1. Sb2S2Se (R-3m): HSE06+D3 calculated E_gap 0.99 eV [experiment: Sb2S2Se (alloy, Pnma): band gap = 1.42 eV (film, optical transmission)]
2. Ga₂Rh₃Y (P6/mmm): r²SCAN+SOC atomic volume 16.8 Å^3/atom
3. Cd₄S₂SeTe (I-42m): SevenNet-l3i5 (machine-learned potential) atomic volume 29.4 Å^3/atom
4. Zn₂PtBa (R-3m): MACE-MPA-0 (machine-learned potential) Hill-averaged shear modulus GH 14.87 GPa, VRH Young's modulus 40.48 GPa, C11 113.3 GPa, C12 52.54 GPa, C13 18.60 GPa, C33 63.81 GPa
5. WTe₃Se₈ (R-3m), P = 2 GPa: r²SCAN+rVV10 change in cell volume -5.632 %
6. Al3Ga2Sb2As3 (Cm), +0.5% biaxial strain in the (001) plane: PET-OMAD-S (machine-learned potential) minimum optical phonon frequency ω_min at the Γ point (imaginary modes negative) 52.66 cm^-1
7. Rh₂OsTa (P4/mmm): PBEsol+SOC density of states N(E) averaged over approximately EF ± 0.2 eV 0.702 states/eV per atom
8. 21R-SiC: r2SCAN meta-GGA atomic volume 10.3 Å^3/atom [experiment: SiC (P3m1): volume = 10.33 Å³/atom (diffraction)]